Calculated properties

crystal; space group; case; functional; remark; result; measured
Ca2O6SnTi; Pmm2; -; rigid-ion Morse (force field); doubtful; volume per atom 12.2 Å³ per atom; -
BiIn; P4/nmm; +2.4% axial strain in the [001] direction; PET-OMat-S (machine-learned potential); -; volume per atom 31.7 Å³ per atom; unstrained BiIn (P4/nmm): volume 29.88 Å³/atom (diffraction)
Ba3HfO9Ti2; P4/mmm; -; r2SCAN; -; enthalpy of formation -3.54 eV per atom; -
BiCs4F12Ta; P-3m1; -; SevenNet-0+D3(BJ) (machine-learned potential); -; enthalpy of formation -2.94 eV per atom; -